{"formula": "La4S2TeSeH4", "sg": "C2/m", "xc": "DD-r2SCANH", "calculated minimum direct band gap [eV]": 3.228}
{"formula": "TaLaBa2O6", "sg": "R-3", "case": "-1% (0001) biaxial strain", "xc": "PET-OMat-S (machine-learned potential)", "atomic volume [Å^3/atom]": 16.4}
{"formula": "ZrCu2", "sg": "P21/m", "case": "on the lattice of ZrGe2", "xc": "DFT (r2SCAN)", "remark": "without LO-TO splitting", "highest phonon wavenumber at q = 0 (without LO–TO splitting) [cm⁻¹]": 219}
{"formula": "HgMgTe2", "sg": "P3m1", "xc": "HSEsol", "calculated minimum direct band gap [eV]": 0.904}
{"formula": "Ti4CdAg", "sg": "P4/mmm", "xc": "HISS", "calculated E_g [eV]": 0.00}
{"formula": "ScGaF6", "sg": "Fm-3m", "xc": "PET-MAD-S 1.6 (machine-learned potential)", "arithmetic mean of the Voigt and Reuss shear moduli [GPa]": 49.33, "Hill-averaged Young's modulus [GPa]": 128.3, "stiffness matrix element C11 [GPa]": 268.0, "stiffness matrix element C12 [GPa]": 26.45, "stiffness matrix element C44 [GPa]": 24.33, "Voigt-Reuss-Hill Poisson ratio ν_VRH": 0.300}
{"formula": "Au2HPS4", "sg": "P1", "case": "fixed Ag2HPS4 cell", "xc": "DFT (PBEsol)", "remark": "doubtful", "mean clamped-ion dielectric constant": 8.971, "direction-averaged n(0)": 2.995}
{"formula": "BaEu4Cd", "sg": "P4/mmm", "xc": "DFT (PBEsol)", "atomic volume [Å^3/atom]": 37.4}
{"formula": "NiNb", "sg": "P4/mmm", "xc": "hybrid DFT (HSE06)", "D(E) averaged from about 0.2 eV below to about 0.2 eV above E_F [states/eV per atom]": 0.670, "⟨v_F⟩ [10⁵ m/s]": 5.752}
{"formula": "GaCuSeTe", "sg": "I2_12_12_1", "xc": "DFT (LDA)", "ΔH_f [eV atom⁻¹]": -0.34}
{"formula": "NiInSb", "sg": "F-43m", "xc": "DFT (LDA)", "D(E) averaged from about 0.2 eV below to about 0.2 eV above E_F [states/eV per atom]": 0.361, "⟨v_F⟩ [10⁵ m/s]": 7.531, "arithmetic mean of the Voigt and Reuss shear moduli [GPa]": 36.90, "Hill-averaged Young's modulus [GPa]": 99.07, "stiffness matrix element C11 [GPa]": 167.9, "stiffness matrix element C12 [GPa]": 73.29}
{"formula": "RbKI2O6", "sg": "Pm", "xc": "SevenNet-l3i5 (machine-learned potential)", "remark": "without LO-TO splitting", "highest phonon wavenumber at q = 0 (without LO–TO splitting) [cm⁻¹]": 762}
{"formula": "Ni3V2O8", "sg": "Cmce", "measured": "ordered moment 2.28 μB (single crystal, for Ni, 0.1 K, single-crystal neutron diffraction)", "xc": "PBEsol+U", "highest spin magnetic moment among all atomic sites [μ_B]": 1.785}
{"formula": "CsCuTe", "sg": "P63/mmc", "xc": "DFT (PBEsol)", "remark": "doubtful", "mean clamped-ion dielectric constant": 8.533, "κ_l,avg (300 K) [W/(m K)]": 2.011, "κ_lat ⊥ c at 300 K [W/(m K)]": 2.403, "lattice thermal conductivity parallel to c (300 K) [W/(m K)]": 1.226, "isotropic average of the lattice thermal conductivity tensor at 300 K in the absence of isotopic disorder [W/(m K)]": 2.022, "direction-averaged n(0)": 2.921}
{"formula": "Mg6CdO7", "sg": "I4/mmm", "xc": "hybrid DFT (HSE06)", "calculated E_g [eV]": 2.98}
{"formula": "barium zinc oxide", "sg": "Cmcm", "case": "external pressure of 5 GPa", "xc": "PET-OMat-S (machine-learned potential)", "κ_l,avg (300 K) [W/(m K)]": 5.120, "isotropic average of the lattice thermal conductivity tensor at 300 K in the absence of isotopic disorder [W/(m K)]": 5.159}
{"formula": "Mo2SrGe2C", "sg": "P4/mmm", "xc": "BEEF-vdW", "atomic volume [Å^3/atom]": 17.6}
{"formula": "Cu2MgB2", "sg": "I4/mmm", "xc": "MACE-MPA-0 (machine-learned potential)", "bulk modulus B [GPa]": 102}
{"formula": "CuSiSO2", "sg": "Pmc2_1", "case": "external pressure of 2 GPa", "xc": "r2SCAN+D3(BJ)", "atomic volume [Å^3/atom]": 13.4}
{"formula": "CuNa2AsS4", "sg": "I-42m", "xc": "HISS", "m_e* [m_e]": 0.58}
{"formula": "Sc3C", "sg": "R-3c", "case": "fixed Sc3O cell", "xc": "DFT (r2SCAN)", "remark": "doubtful", "basal-plane resistivity due to electron-phonon scattering at 300 K [μΩ·cm]": 250.5, "phonon-limited resistivity along the c axis at 300 K [μΩ·cm]": 190.0, "electron-phonon coupling strength λ": 0.663, "electronic mean free path ℓ at 300 K [nm]": 1.002}
{"formula": "quaternary Heusler CoFeVSi", "xc": "MACE-MPA-0 (machine-learned potential)", "atomic volume [Å^3/atom]": 11.0}
{"formula": "ReV2", "sg": "P-3m1", "xc": "hybrid DFT (HSE06)", "remark": "doubtful: it includes the strain energy of another functional's geometry", "ΔH_f [eV atom⁻¹]": -0.44}
{"formula": "GaNi2Co", "sg": "P4/mmm", "case": "-3% uniaxial deformation along [001], cell otherwise fixed", "xc": "DFT (r2SCAN)", "magnetic moment [μ_B/atom]": 0.54}